{"compound": "Ba2CuAuO4", "space_group": "P4/mmm", "method": "r2SCAN meta-GGA", "volume per atom [A^3/atom]": 16.9}
{"compound": "Ga2AlTe3", "space_group": "No. 12", "system": "+1.2% [010] uniaxial strain", "method": "MVS", "calculated band gap Eg [eV]": 1.96}
{"compound": "CaTiPd2", "space_group": "P4/mmm", "system": "on the lattice of CaTiNi2", "method": "MS2", "remark": "doubtful", "Fermi-surface average of vF [10⁵ m/s]": 3.397}
{"compound": "ScPtGa", "space_group": "No. 187", "method": "HSE06 hybrid DFT", "θD from the mean sound velocity [K]": 272.3}
{"compound": "ZrMoNbN3", "space_group": "No. 156", "method": "HSE06 hybrid DFT", "lowest zone-centre optic mode frequency (negative when imaginary) [cm^-1]": 114.2}
{"compound": "Na2AgAuSe2", "space_group": "No. 187", "system": "cell parameters taken from Na2AgAuTe2", "method": "r²SCAN+SOC", "remark": "doubtful: the gap is so narrow that the bands may be crossed or inverted", "calculated smallest direct gap [eV]": 0.164}
{"compound": "KHg2GaSe4", "space_group": "No. 82", "method": "DFT (PBEsol)", "remark": "doubtful: the gap is so narrow that the bands may be crossed or inverted", "calculated band gap Eg [eV]": 0.14}
{"compound": "PSe2S3F", "space_group": "No. 1", "method": "evGW0@r²SCAN", "calculated smallest direct gap [eV]": 2.628}
{"compound": "VW7", "space_group": "P4/mmm", "method": "PET-OMAD-S (machine-learned potential)", "elastic constant C44 [GPa]": 115.5, "Poisson's ratio (Voigt–Reuss–Hill average)": 0.322, "polycrystalline longitudinal sound velocity [km/s]": 4.890, "transverse elastic wave velocity in the polycrystal [km/s]": 2.503, "θD from the mean sound velocity [K]": 335.7}
{"compound": "TbAgTe2", "space_group": "No. 113", "system": "1.5 GPa", "method": "DFT (PBEsol)", "a-axis lattice constant [Å]": 6.889, "cell length c [Å]": 9.270, "mass per unit volume [g cm⁻³]": 7.880, "average nearest-neighbour interatomic distance [Å]": 2.874, "shortest center-to-vertex distance in the Ag coordination polyhedron [Å]": 2.849, "longest Ag bond length in the first coordination shell [Å]": 2.852}
{"compound": "SrRh2GeP", "space_group": "No. 107", "method": "DFT (PBEsol)", "volume per atom [A^3/atom]": 17.6}
{"compound": "V4Ni", "space_group": "No. 12", "method": "HSE06 hybrid DFT", "density of states N(E) averaged over approximately EF ± 0.2 eV [states/eV per atom]": 0.621}
{"compound": "TaPd3", "space_group": "Fmmm", "measured": "TaPd3 (I4/mmm): volume 15.01 Å³/atom (diffraction)", "method": "vdW-DF3-opt1", "volume per atom [A^3/atom]": 15.1}
{"compound": "Sc2AuIn", "space_group": "P4/mmm", "method": "BLYP", "lowest zone-centre optic mode frequency (negative when imaginary) [cm^-1]": 56.96}
{"compound": "Sb2Ga2PAs3", "space_group": "No. 25", "method": "DFT-LDA", "density of states N(E) averaged over approximately EF ± 0.2 eV [states/eV per atom]": 0.485}
{"compound": "MgInCu3Ag", "space_group": "R3m", "method": "DFT (PBEsol)", "enthalpy of formation [eV atom⁻¹]": -0.08}
{"compound": "ScMgAlO4", "space_group": "No. 160", "measured": "ScMgAlO4 (R-3m): thermal conductivity 6.2 W/(m K) (295 K, dc heated bar)", "method": "DFT (PBEsol)", "remark": "doubtful: two programs disagree under PBEsol", "orientation-averaged phonon thermal conductivity at 300 K [W/mK]": 19.56, "c-axis phonon thermal conductivity κph at T = 300 K [W/mK]": 14.50, "average κL at 300 K (isotopically pure) [W/mK]": 19.66}
{"compound": "Sc2AuAl3", "space_group": "No. 25", "method": "DFT (PBEsol)", "lowest zone-centre optic mode frequency (negative when imaginary) [cm^-1]": 89.47}
{"compound": "TiV3O6", "space_group": "No. 146", "method": "MACE-MPA-0 (machine-learned potential)", "volume per atom [A^3/atom]": 10.8}
{"compound": "Zr2Pt2S2Te5Se", "space_group": "Cm", "method": "r2SCAN meta-GGA", "remark": "doubtful: it includes the strain energy of another functional's geometry", "enthalpy of formation [eV atom⁻¹]": -0.76}
{"compound": "Hf2GeN", "space_group": "P63/mmc", "method": "TM", "volume per atom [A^3/atom]": 14.9}
{"compound": "Y4Rh4PbSi3", "space_group": "I4mm", "method": "PBEsol+DMFT", "largest screened d-shell local moment in the paramagnetic phase [Bohr magnetons]": 0.059, "largest equal-time local magnetic moment of any d shell [Bohr magnetons]": 1.196, "mass enhancement m*/m": 1.032}
{"compound": "Rb4SeTe", "space_group": "R-3m", "system": "-3.6% biaxial strain in the (11-20) plane", "method": "r2SCAN meta-GGA", "static εr": 5.5}
{"compound": "Na2SnGeTe4", "space_group": "No. 42", "method": "r2SCAN meta-GGA", "remark": "without LO-TO splitting", "highest Γ-point phonon frequency [cm^-1]": 223}